DFT results

Task: estimate the DFT (PBEsol) result for CaZrCo4Si4 (space group C2/m) (-0.75% uniaxial strain along [010]).
Answer: total energy per atom referenced to zero strain 0.569 meV atom⁻¹ and uniaxial stress (+ tensile, − compressive) -1.557 GPa

Q: What does optB88-vdW give for ZnGeN2 (space group R-3m)?
A: The elastic modulus C13 is 84.89 GPa, the elastic modulus C33 is 419.9 GPa, the elastic modulus C44 is 82.03 GPa, the ν (Hill average) is 0.251, the polycrystalline longitudinal sound velocity is 7.170 km/s and the polycrystalline transverse sound velocity is 4.135 km/s.

Task: estimate the r2SCAN meta-GGA result for PbZrO3 (space group Cmcm) (+0.8% uniaxial strain along [100]).
Answer: computed minimum vertical band gap 2.567 eV

Q: What does DFT (PBE) give for ScGe2SbSe5 (space group No. 156) (remark: doubtful: it includes the strain energy of another functional's geometry)?
A: The formation energy per atom is -0.6 eV per atom.

Q: What does DFT (PBEsol) give for tetragonal zirconium oxide (under 1.5 GPa) (remark: without LO-TO splitting)?
A: The highest Γ-point phonon frequency is 648 cm-1.
Experiment gives ZrO2 (tetragonal, P42/nmc) at ambient pressure a highest zone-centre phonon of 648 cm⁻¹ (powder, Raman spectroscopy).

Q: What does MACE-MPA-0 (machine-learned potential) give for MoCoAl10 (space group No. 148)?
A: The elastic modulus C44 is 48.98 GPa.

Task: estimate the EAM (force field) result for AuBe5-type ZrNi5 (+1.2% (111) biaxial strain).
Answer: volume per atom 12 Å³/atom

Q: What does MACE-MPA-0 (machine-learned potential) give for Cu3Au-type ZrIr3 (+0.5% (001) biaxial strain) (remark: without LO-TO splitting)?
A: The highest Γ-point phonon frequency is 189 cm-1.

Task: estimate the PBEsol0 result for ordered In0.75Sc0.25N (space group No. 156) (lattice fixed to that of In3AlN4).
Answer: computed minimum vertical band gap 2.365 eV

Q: What does rev-vdW-DF2 give for a sheet of SnGeSe2?
A: The length of lattice vector a is 4.056 angstrom, the b-axis lattice constant is 4.444 angstrom, the avg. NN distance rNN is 2.633 angstrom and the vertical distance between the top and bottom atoms is 8.432 angstrom.

Task: estimate the DFT (PBEsol) result for Co2PtNi5 (space group P4/mmm).
Answer: formation energy per atom 0.0 eV per atom

Task: estimate the MACE-MPA-0 (machine-learned potential) result for hafnium germanate (HfGeO4) (space group No. 115).
Answer: elastic modulus C11 271.9 GPa, elastic modulus C12 268.9 GPa, elastic modulus C13 64.12 GPa, elastic modulus C33 163.2 GPa and elastic modulus C44 -306.3 GPa

Task: estimate the DFT-LDA result for ordered Cd0.5Zn0.5O (space group No. 156).
Answer: formation energy per atom -1.3 eV per atom

Q: What does SevenNet-l3i5 (machine-learned potential) give for Zr4C3N (space group No. 166)?
A: The formation energy per atom is -1.1 eV per atom.

Task: estimate the DFT-LDA result for Mg2PbP2 (space group No. 115).
Answer: volume per atom 21 Å³/atom

Q: What does RPBE give for LuGa3O6 (space group No. 8)?
A: The effective mass of electrons is 0.27 m_0.

Task: estimate the DFT (PBEsol) result for Zr3Al3C5 (space group No. 194) (-1.5% (10-10) biaxial strain).
Answer: volume per atom 12 Å³/atom

Q: What does DFT (PBE) give for Ba2SrZr3O9 (space group No. 65) (remark: doubtful)?
A: The directionally averaged hole effective mass (harmonic mean) is 1.287 m_0.

Q: What does DFT (PBE) give for HfW2N3 (space group No. 139)?
A: The volume per atom is 11 Å³/atom.

Task: estimate the HSE06@PBE result for ordered Cd0.25Hg0.25Zn0.5S (space group No. 8) (-2% (100) biaxial strain).
Answer: computed bandgap energy 1.8 eV

Task: estimate the r2SCAN meta-GGA result for PbGe4Se3Te2 (space group No. 160) (+2.4% (0001) biaxial strain).
Answer: length of lattice vector a 4.206 angstrom, lattice parameter c 52.94 angstrom, ρ_calc 6.079 g cm⁻³, avg. NN distance rNN 2.803 angstrom, shortest center-to-vertex distance in the Ge coordination polyhedron 2.722 angstrom and largest Ge–ligand distance in the first coordination shell 3.239 angstrom

Q: What does DFT (PBEsol) give for Ti8C5 (space group No. 166) (+1.5% (0001) biaxial strain)?
A: The volume per atom is 12 Å³/atom.

Q: What does r2SCAN meta-GGA give for hexagonal-diamond germanium (space group No. 194) (under 3 GPa)?
A: The lowest optical-branch frequency at the BZ center (negative for an imaginary mode) is 52.70 cm-1.

Q: What does DFT (PBEsol) give for NaCl-type lanthanum monosulfide?
A: The volume per atom is 24 Å³/atom.
In experiments on LaS (Fm-3m), the volume is 24.24 Å³/atom (diffraction).

Task: estimate the PBE+D3(BJ) result for ordered In0.5Ga0.5Se0.75Te0.25 (space group No. 156).
Answer: length of lattice vector a 3.965 angstrom, lattice parameter c 16.60 angstrom, ρ_calc 5.389 g cm⁻³, avg. NN distance rNN 2.605 angstrom, shortest center-to-vertex distance in the Te coordination polyhedron 2.792 angstrom and largest Te–ligand distance in the first coordination shell 2.792 angstrom

Q: What does DFT (PBE) give for Pb2SbNbO6 (space group Amm2)?
A: The computed bandgap energy is 1.9 eV.

Task: estimate the DFT-LDA result for BaVSe3 (space group P63/mmc) (spins alternating (0001) planes).
Answer: net magnetization 0.0 Bohr magnetons per atom

Q: What does PET-OMat-S (machine-learned potential) give for Se (space group C2/m)?
A: The volume per atom is 24 Å³/atom.
Experiment gives Se (P21/c) a volume of 30.28 Å³/atom (diffraction).

Task: estimate the DFT (PBEsol) result for CuInBr4 (space group R-3m).
Answer: formation energy per atom -0.5 eV per atom

Q: What does DFT (PBE) give for ordered Hf0.5Ti0.5WO4 (space group No. 35) (-1.5% (001) biaxial strain)?
A: The largest Ti–ligand distance in the first coordination shell is 2.124 angstrom and the out-of-plane strain normal to (001) is 1.754 %.

Task: estimate the MACE-MPA-0 (machine-learned potential) result for PtNiSi (space group No. 156).
Answer: elastic modulus C44 46.42 GPa, ν (Hill average) 0.375, polycrystalline longitudinal sound velocity 4.469 km/s, polycrystalline transverse sound velocity 2.001 km/s and Debye temperature from elastic constants 280.4 K

Q: What does EAM (force field) give for TiCoNi2Al2 (space group No. 38) (under 4 GPa)?
A: The volume per atom is 13 Å³/atom.